We ran DFT (PBEsol) on CrNbS<sub>4</sub> [Cmmm, No. 65] (+1% uniaxial deformation along [001]) and found that its cell length a is 8.008 angstrom, its unit-cell parameter b is 8.132 angstrom, its length of lattice vector c is 3.391 angstrom, its volumetric mass density is 4.108 g/cm³, its average distance from each atom to its closest neighbor is 2.332 angstrom and its shortest Cr–X distance (X in the first shell) is 2.293 angstrom.

We ran DFT (PBE) on HfZr3O8 [Amm2] (-3% biaxial strain in the (001) plane) and found that its cell length a is 3.500 angstrom, its unit-cell parameter b is 7.000 angstrom, its length of lattice vector c is 10.68 angstrom, its volumetric mass density is 7.365 g/cm³, its average distance from each atom to its closest neighbor is 2.042 angstrom and its shortest Zr–X distance (X in the first shell) is 2.040 angstrom.

When YLuTa2O8 [P2] (+1% biaxial strain in the (001) plane) is calculated with DFT (PBEsol), the cell length a is 5.115 angstrom, the unit-cell parameter b is 5.434 angstrom, the length of lattice vector c is 5.210 angstrom, the volumetric mass density is 8.698 g/cm³, the average distance from each atom to its closest neighbor is 1.975 angstrom and the shortest O–X distance (X in the first shell) is 1.879 angstrom.

When NiCu<sub>7</sub> [Cmmm, No. 65] (pressure: 8 GPa) is calculated with DFT (PBE), the cell length a is 5.056 angstrom, the unit-cell parameter b is 7.082 angstrom, the length of lattice vector c is 5.056 angstrom, the volumetric mass density is 9.237 g/cm³, the average distance from each atom to its closest neighbor is 2.513 angstrom and the shortest Ni–X distance (X in the first shell) is 2.511 angstrom.

When In<sub>2</sub>Al<sub>2</sub>P<sub>3</sub>Sb [Cmm2, No. 35] (ordered variant in Cmm2) is calculated with DFT (PBEsol), the cell length a is 8.205 angstrom, the unit-cell parameter b is 8.292 angstrom, the length of lattice vector c is 5.833 angstrom, the volumetric mass density is 4.170 g/cm³ and the average distance from each atom to its closest neighbor is 2.470 angstrom.

We ran DFT (PBEsol) on K5AgS3 [P-62m] (+3% biaxial strain in the (0001) plane) and found that its cell length a is 8.716 angstrom, its length of lattice vector c is 4.650 angstrom, its volumetric mass density is 2.169 g/cm³, its average distance from each atom to its closest neighbor is 2.890 angstrom, its shortest K–X distance (X in the first shell) is 3.124 angstrom and its longest K bond length in the first coordination shell is 3.338 angstrom.

In experiments on Fe3Pd (Pm-3m), a = 3.818 Å (diffraction). When L12 Fe<sub>3</sub>Pd (NSP calculation) is calculated with DFT (PBEsol), the cell length a is 3.536 angstrom, the volumetric mass density is 10.29 g/cm³ and the average distance from each atom to its closest neighbor is 2.500 angstrom.

When CdZnTe<sub>2</sub> [P3m1, No. 156] is calculated with DFT (PBE), the cell length a is 4.509 angstrom, the length of lattice vector c is 7.454 angstrom, the volumetric mass density is 5.479 g/cm³ and the average distance from each atom to its closest neighbor is 2.729 angstrom.

When La<sub>2</sub>Au<sub>2</sub>SnAs [P-6m2, No. 187] (-3% equibiaxial strain in (0001)) is calculated with DFT (PBE), the cell length a is 4.530 angstrom, the length of lattice vector c is 8.540 angstrom, the volumetric mass density is 9.466 g/cm³, the average distance from each atom to its closest neighbor is 2.859 angstrom, the shortest As–X distance (X in the first shell) is 2.616 angstrom and the longest As bond length in the first coordination shell is 2.616 angstrom.

We ran r2SCAN meta-GGA on TaNbO5 [P2/m] (-2.4% biaxial strain in the (001) plane) and found that its cell length a is 5.445 angstrom, its unit-cell parameter b is 3.472 angstrom, its length of lattice vector c is 12.27 angstrom, its volumetric mass density is 5.068 g/cm³, its average distance from each atom to its closest neighbor is 1.855 angstrom and its shortest O–X distance (X in the first shell) is 1.805 angstrom.

We ran PBE+U on KLi<sub>3</sub>Fe<sub>4</sub>F<sub>12</sub> [Pm, No. 6] and found that its cell length a is 5.471 angstrom, its unit-cell parameter b is 8.078 angstrom, its length of lattice vector c is 5.590 angstrom and its β (conventional cell) is 90.90 °.

Experiment gives CO2 (solid, Pa-3) at ambient pressure a density of 1.564 g/cm³ (194.75 K, solid at sublimation point). We ran DFT (PBEsol) on CO<sub>2</sub> [P3<sub>2</sub>21, No. 154] (pressure: 7.5 GPa) and found that its cell length a is 3.971 angstrom, its length of lattice vector c is 4.558 angstrom, its volumetric mass density is 3.523 g/cm³, its average distance from each atom to its closest neighbor is 1.385 angstrom, its shortest C–X distance (X in the first shell) is 1.385 angstrom and its longest C bond length in the first coordination shell is 1.392 angstrom.

We ran DFT (PBEsol) on RuCo<sub>3</sub>Ge<sub>2</sub>Si<sub>2</sub> [Cm, No. 8] (-1% equibiaxial strain in (001)) and found that its cell length a is 11.29 angstrom, its unit-cell parameter b is 3.657 angstrom, its length of lattice vector c is 4.959 angstrom, its volumetric mass density is 7.889 g/cm³, its average distance from each atom to its closest neighbor is 2.328 angstrom and its shortest Ge–X distance (X in the first shell) is 2.314 angstrom.

Measurements on unstrained Ge2Sb2Te5 (trigonal, P-3m1) find a density of 6.35 g/cm³ (single crystal, X-ray density). When Ge<sub>2</sub>Sb<sub>2</sub>Te<sub>5</sub> [Cm, No. 8] (-1.2% uniaxial deformation along [010]) is calculated with DFT (PBEsol), the cell length a is 13.36 angstrom, the unit-cell parameter b is 5.935 angstrom, the length of lattice vector c is 9.432 angstrom, the volumetric mass density is 6.414 g/cm³, the average distance from each atom to its closest neighbor is 2.847 angstrom and the shortest Ge–X distance (X in the first shell) is 2.740 angstrom.

We ran DFT (PBEsol) on In2NAs [P3m1] (+1% biaxial strain in the (0001) plane) and found that its cell length a is 3.904 angstrom, its length of lattice vector c is 6.534 angstrom, its volumetric mass density is 6.134 g/cm³, its average distance from each atom to its closest neighbor is 2.298 angstrom, its shortest In–X distance (X in the first shell) is 2.165 angstrom and its longest In bond length in the first coordination shell is 2.315 angstrom.

When FeCo<sub>3</sub> [Cmmm, No. 65] (+1.5% uniaxial deformation along [001]) is calculated with DFT (PBEsol), the cell length a is 4.963 angstrom, the unit-cell parameter b is 6.898 angstrom, the length of lattice vector c is 2.518 angstrom, the volumetric mass density is 8.963 g/cm³, the average distance from each atom to its closest neighbor is 2.469 angstrom and the shortest Fe–X distance (X in the first shell) is 2.469 angstrom.